Computed values

formula	symmetry	case	functional	remark	result	observed
rhombohedral perovskite AlLaO3	-	under an applied pressure of 12 GPa	DFT (PBEsol)	doubtful: the differences between the cells may be largely numerical noise or rounding	second-order elastic constant C11 291.2 GPa; second-order elastic constant C12 300.6 GPa; second-order elastic constant C44 96.65 GPa	AlLaO3 (R-3c) at ambient pressure: C11 = 337 GPa (Brillouin scattering and ultrasound), C12 = 151 GPa (Brillouin scattering and ultrasound), C44 = 121 GPa (Brillouin scattering and ultrasound)
rhombohedral NaO3Br	R3m	-	SevenNet-0 (machine-learned potential)	doubtful: the cell is unstable against strain in DFT	second-order elastic constant C11 22.06 GPa; second-order elastic constant C12 26.17 GPa; second-order elastic constant C13 6.23 GPa; second-order elastic constant C33 27.61 GPa; second-order elastic constant C44 -6.02 GPa	-
RhPtIr2	P4/mmm	-	PET-OMat-S (machine-learned potential)	doubtful: the cell is unstable against strain in DFT	second-order elastic constant C11 213.3 GPa; second-order elastic constant C12 357.9 GPa; second-order elastic constant C13 192.6 GPa; second-order elastic constant C33 547.9 GPa; second-order elastic constant C44 159.2 GPa	-
CsCl-type PdMg	Pm-3m	-	PET-OMAD-S (machine-learned potential)	-	second-order elastic constant C11 91.06 GPa; second-order elastic constant C12 100.3 GPa; second-order elastic constant C44 62.77 GPa	-
BeSnS2	P-4m2	-	PET-OMat-S (machine-learned potential)	doubtful: the cell is unstable against strain in DFT	second-order elastic constant C11 71.36 GPa; second-order elastic constant C12 17.26 GPa; second-order elastic constant C13 43.66 GPa; second-order elastic constant C33 123.8 GPa; second-order elastic constant C44 -57.33 GPa	-
GaSb	-	-	DFT (PBEsol)	-	second-order elastic constant C11 78.58 GPa; second-order elastic constant C12 36.27 GPa	C11 = 88.5 GPa (ZnS type, single crystal, adiabatic), C12 = 40.4 GPa (cubic, 298 K)
cubic Al2AuCo	Fm-3m	-	PET-OMat-S (machine-learned potential)	-	second-order elastic constant C11 140.5 GPa; second-order elastic constant C12 142.7 GPa; second-order elastic constant C44 62.27 GPa	-
hexagonal ZrMo3N4	P-6m2	-	DFT (PBEsol)	doubtful	second-order elastic constant C11 549.7 GPa	-
hexagonal InCu2Ag	P-6m2	-	DFT (PBEsol)	doubtful: the cell is unstable against strain in DFT	second-order elastic constant C11 90.87 GPa; second-order elastic constant C12 108.6 GPa; second-order elastic constant C13 68.26 GPa; second-order elastic constant C33 153.1 GPa; second-order elastic constant C44 26.05 GPa	-
HfSiC2	R3m	-	MACE-MPA-0 (machine-learned potential)	-	second-order elastic constant C11 175.8 GPa; second-order elastic constant C12 139.4 GPa; second-order elastic constant C13 104.5 GPa; second-order elastic constant C33 287.9 GPa; second-order elastic constant C44 -9.82 GPa	-
tetragonal Ru2Ge3	I4/mmm	-	MACE-MPA-0 (machine-learned potential)	-	second-order elastic constant C11 132.9 GPa; second-order elastic constant C12 138.6 GPa; second-order elastic constant C13 89.23 GPa; second-order elastic constant C33 279.8 GPa; second-order elastic constant C44 13.84 GPa	-
tetragonal TaTiGe2	P4/mmm	-	DFT (PBEsol)	doubtful: the cell is unstable against strain in DFT	second-order elastic constant C11 199.5 GPa; second-order elastic constant C12 129.7 GPa; second-order elastic constant C13 127.7 GPa; second-order elastic constant C33 214.5 GPa; second-order elastic constant C44 23.94 GPa	-